Calculations on ordered Sc0.75Ga0.25N (space group Cmmm) (-0.5% isotropic strain within the (010) plane) with r2SCAN meta-GGA yield a lattice constant a of 6.202 Å, a lattice constant b of 9.038 Å, a lattice constant c of 3.127 Å, a density of 4.939 g/cm³, a mean distance to the nearest neighbour of 2.187 Å and a shortest distance from Ga to its first shell of neighbours of 2.156 Å. With r2SCAN meta-GGA, we obtain for lanthanum platinum silicide (LaPtSi) (space group I41md) (-1.5% isotropic strain within the (001) plane) a lattice constant a of 4.216 Å, a lattice constant c of 14.78 Å, a density of 9.155 g/cm³, a mean distance to the nearest neighbour of 2.697 Å, a shortest distance from La to its first shell of neighbours of 3.208 Å and a longest distance from La to its first shell of neighbours of 3.275 Å. In the lab, unstrained LaPtSi (tetragonal, ordered derivative of alpha-ThSi2 type, I41md) shows a = 4.249, c = 14.534 Å (powder, X-ray diffraction). With r2SCAN+D3(BJ), we obtain for Pt3TeS5 (space group Cm) (-3% uniaxial strain along [010]) a lattice constant a of 12.59 Å, a lattice constant b of 3.519 Å, a lattice constant c of 8.238 Å, a density of 8.069 g/cm³, a mean distance to the nearest neighbour of 2.410 Å and a shortest distance from Pt to its first shell of neighbours of 2.367 Å. With r2SCAN meta-GGA, we obtain for IrRhPt10 (space group I4/mmm) a lattice constant a of 3.917 Å, a lattice constant c of 23.57 Å, a density of 20.63 g/cm³, a mean distance to the nearest neighbour of 2.745 Å, a shortest distance from Rh to its first shell of neighbours of 2.720 Å and a longest distance from Rh to its first shell of neighbours of 2.769 Å. With r2SCAN meta-GGA, we obtain for ordered Zr0.5Ti0.5Zn2 (space group F-43m) a lattice constant a of 7.222 Å, a density of 7.064 g/cm³, a mean distance to the nearest neighbour of 2.698 Å, a shortest distance from Ti to its first shell of neighbours of 2.994 Å and a longest distance from Ti to its first shell of neighbours of 3.127 Å. With r2SCAN meta-GGA, we obtain for the Ru-Pt compound Ru2Pt3 (space group R-3m) (+1.6% isotropic strain within the (0001) plane) a lattice constant a of 2.768 Å, a lattice constant c of 33.66 Å, a density of 17.56 g/cm³, a mean distance to the nearest neighbour of 2.693 Å, a shortest distance from Pt to its first shell of neighbours of 2.758 Å and a longest distance from Pt to its first shell of neighbours of 2.836 Å. With r2SCAN meta-GGA, we obtain for ZnSiN2 (space group I-42d) (+2.4% biaxial strain in the (001) plane) a lattice constant a of 4.550 Å, a lattice constant c of 8.074 Å, a density of 4.826 g/cm³, a mean distance to the nearest neighbour of 1.832 Å, a shortest distance from Si to its first shell of neighbours of 1.753 Å and a longest distance from Si to its first shell of neighbours of 1.753 Å. With rVV10, we obtain for SSe3SnZr (space group Cm) a lattice constant a of 6.642 Å, a lattice constant b of 3.841 Å, a lattice constant c of 12.19 Å, a density of 5.113 g/cm³, a mean distance to the nearest neighbour of 2.700 Å and a mean distance from Zr to its 6 nearest neighbours of 2.674 Å. With r2SCAN meta-GGA, we obtain for tantalum phosphide (TaP2) (space group P-1) a lattice constant a of 3.295 Å, a lattice constant b of 4.725 Å, a lattice constant c of 6.798 Å, a density of 8.434 g/cm³, a mean distance to the nearest neighbour of 2.453 Å and a mean distance from P to its 5 nearest neighbours of 2.579 Å. Experiment gives TaP2 (NbAs2 type, C2/m) a density of 8.41 g/cm³. With r2SCAN meta-GGA, we obtain for titanium vanadium molybdenum oxide (TiVMo2O6) (space group R3) (remark: doubtful) a lattice constant a of 5.022 Å, a lattice constant c of 14.74 Å, a density of 5.983 g/cm³ and a mean distance to the nearest neighbour of 2.018 Å. With rVV10, we obtain for ordered AlTeCl0.5I0.5 (space group P1) a lattice constant a of 4.123 Å, a lattice constant b of 6.324 Å, a lattice constant c of 8.203 Å, a density of 3.785 g/cm³, a mean distance to the nearest neighbour of 2.449 Å and a mean distance from Cl to its nearest neighbour of 2.134 Å. With r2SCAN+D3(BJ), we obtain for ordered Hf0.5Zr0.5SeTe (space group P2/m) a lattice constant a of 6.580 Å, a lattice constant b of 3.848 Å, a lattice constant c of 6.701 Å, a density of 6.689 g/cm³, a mean distance to the nearest neighbour of 2.748 Å and a β of the conventional cell of 92.43 °. With r2SCAN meta-GGA, we obtain for sodium hafnium oxide (Na2Hf2O5) (space group C2/m) (-0.75% [100] uniaxial strain) a lattice constant a of 12.52 Å, a lattice constant b of 3.874 Å, a lattice constant c of 6.058 Å, a density of 5.475 g/cm³, a mean distance to the nearest neighbour of 2.015 Å and a shortest distance from O to its first shell of neighbours of 1.875 Å. Calculations on the Au-Ag-Cu-In compound Au2AgCuIn2 (space group C2) with DFT (PBEsol) yield a lattice constant a of 8.924 Å, a lattice constant b of 5.427 Å, a lattice constant c of 5.253 Å, a density of 12.24 g/cm³, a mean distance to the nearest neighbour of 2.710 Å and a β of the conventional cell of 122.0 °. Calculations on ordered MgSn0.5Si0.5N2 (space group I-42m) with r2SCAN meta-GGA yield a lattice constant a of 4.511 Å, a lattice constant c of 9.482 Å, a density of 4.327 g/cm³, a mean distance to the nearest neighbour of 1.881 Å, a shortest distance from Sn to its first shell of neighbours of 2.087 Å and a longest distance from Sn to its first shell of neighbours of 2.087 Å. Calculations on cesium plutonium chloride (Cs2PuCl6) (space group P-3m1) (+1.6% isotropic strain within the (11-20) plane) with DFT (PBEsol) yield a lattice constant a of 7.443 Å, a lattice constant c of 6.125 Å, a density of 4.135 g/cm³, a mean distance to the nearest neighbour of 2.813 Å, a shortest distance from Cs to its first shell of neighbours of 3.656 Å and a longest distance from Cs to its first shell of neighbours of 3.776 Å. When unstrained Cs2PuCl6 (J1_13 type, P-3m1) is measured, a = 7.44, c = 6.04 Å. With r2SCAN meta-GGA, we obtain for MgHg3S2Te2 (space group R3m) (-1% biaxial strain in the (0001) plane) a lattice constant a of 4.358 Å, a lattice constant c of 43.51 Å, a density of 6.582 g/cm³, a mean distance to the nearest neighbour of 2.636 Å, a shortest distance from S to its first shell of neighbours of 2.532 Å and a longest distance from S to its first shell of neighbours of 2.628 Å. Calculations on ordered W0.75Mo0.25S0.5Se1.5 (space group P3m1) (-0.75% isotropic strain within the (0001) plane) with r2SCAN+D3(BJ) yield a lattice constant a of 3.238 Å, a lattice constant c of 25.89 Å, a density of 8.371 g/cm³, a mean distance to the nearest neighbour of 2.492 Å, a shortest distance from Se to its first shell of neighbours of 2.512 Å and a longest distance from Se to its first shell of neighbours of 2.517 Å. Calculations on 2H-AlN with r2SCAN meta-GGA yield a lattice constant a of 3.107 Å, a lattice constant c of 4.979 Å, a density of 3.271 g/cm³, a mean distance to the nearest neighbour of 1.888 Å and a mean distance from N to its 4 nearest neighbours of 1.891 Å. Experimentally, it has a = 3.112, c = 4.981 Å (wurtzite) and a density of 3.25 g/cm³ (wurtzite, 300 K). With r2SCAN meta-GGA, we obtain for AsB2N (space group P-4m2) a lattice constant a of 2.991 Å, a lattice constant c of 4.279 Å, a density of 4.795 g/cm³, a mean distance to the nearest neighbour of 1.783 Å, a shortest distance from B to its first shell of neighbours of 1.719 Å and a longest distance from B to its first shell of neighbours of 1.719 Å. Calculations on the Co-Pt compound CoPt8 (space group I4/mmm) (at p = 5 GPa) with r2SCAN meta-GGA yield a lattice constant a of 8.255 Å, a lattice constant c of 3.875 Å, a density of 20.37 g/cm³, a mean distance to the nearest neighbour of 2.701 Å, a shortest distance from Co to its first shell of neighbours of 2.711 Å and a longest distance from Co to its first shell of neighbours of 2.716 Å. Calculations on AsGa2InN2 (space group Cm) with r2SCAN meta-GGA yield a lattice constant a of 6.207 Å, a lattice constant b of 10.56 Å, a lattice constant c of 3.561 Å, a density of 6.206 g/cm³, a mean distance to the nearest neighbour of 2.070 Å and a mean distance from In to its 2 nearest neighbours of 2.193 Å. Calculations on open-framework Si (Si24) (space group Cmcm) with r2SCAN meta-GGA yield a lattice constant a of 3.832 Å, a lattice constant b of 10.72 Å, a lattice constant c of 12.69 Å, a density of 2.149 g/cm³ and a mean distance to the nearest neighbour of 2.343 Å. In experiments on it, a = 3.818, b = 10.692, c = 12.637 Å (powder X-ray diffraction, on the paper's own axes) and the density is 2.163 g/cm³ (Si24). Calculations on ordered Ac2Se1.5S0.5Te (space group Cm) with DFT (PBEsol) yield a lattice constant a of 18.00 Å, a lattice constant b of 4.966 Å, a lattice constant c of 8.618 Å, a density of 7.030 g/cm³, a mean distance to the nearest neighbour of 3.069 Å and a β of the conventional cell of 118.6 °. With HSE06 hybrid DFT, we obtain for BaFNSr (space group R3m) a lattice constant a of 3.800 Å, a lattice constant c of 20.05 Å, a density of 5.125 g/cm³ and a mean distance to the nearest neighbour of 2.644 Å. Calculations on strontium iridium boride (SrIr3B2) (space group P6/mmm) with r2SCAN meta-GGA yield a lattice constant a of 5.687 Å, a lattice constant c of 2.933 Å, a density of 13.86 g/cm³ and a mean distance to the nearest neighbour of 2.324 Å. With r2SCAN meta-GGA, we obtain for Y2Rh4AlGa3 (space group Amm2) a lattice constant a of 5.967 Å, a lattice constant b of 5.974 Å, a lattice constant c of 9.905 Å, a density of 7.764 g/cm³ and a mean distance to the nearest neighbour of 2.575 Å. Calculations on the Sr-Ca-Pt-Zn compound SrCaPt3Zn (space group R3m) (at p = 20 GPa) with r2SCAN meta-GGA yield a lattice constant a of 5.402 Å, a lattice constant c of 11.97 Å, a density of 12.82 g/cm³, a mean distance to the nearest neighbour of 2.670 Å, a shortest distance from Pt to its first shell of neighbours of 2.530 Å and a longest distance from Pt to its first shell of neighbours of 3.090 Å. Calculations on Sc4In3N7 (space group R3m) (-3% uniaxial strain along [0001]) with r2SCAN meta-GGA yield a lattice constant a of 3.260 Å, a lattice constant c of 53.35 Å, a density of 6.312 g/cm³, a mean distance to the nearest neighbour of 2.259 Å, a shortest distance from Sc to its first shell of neighbours of 2.235 Å and a longest distance from Sc to its first shell of neighbours of 2.264 Å. With r2SCAN meta-GGA, we obtain for rhodium palladium silicide (Rh2PdSi2) (space group P4/mbm) a lattice constant a of 6.921 Å, a lattice constant c of 2.787 Å, a density of 9.163 g/cm³ and a mean distance to the nearest neighbour of 2.474 Å. Calculations on the Sr-Ag-Bi compound SrAgBi (space group I41md) with r2SCAN meta-GGA yield a lattice constant a of 4.720 Å, a lattice constant c of 16.99 Å, a density of 7.097 g/cm³, a mean distance to the nearest neighbour of 3.054 Å, a shortest distance from Bi to its first shell of neighbours of 2.775 Å and a longest distance from Bi to its first shell of neighbours of 2.789 Å. With r2SCAN meta-GGA, we obtain for ScInAl2N4 (space group P-4m2) (+0.8% biaxial strain in the (001) plane) a lattice constant a of 3.307 Å, a lattice constant c of 9.264 Å, a density of 4.420 g/cm³, a mean distance to the nearest neighbour of 1.975 Å, a shortest distance from In to its first shell of neighbours of 2.146 Å and a longest distance from In to its first shell of neighbours of 2.146 Å.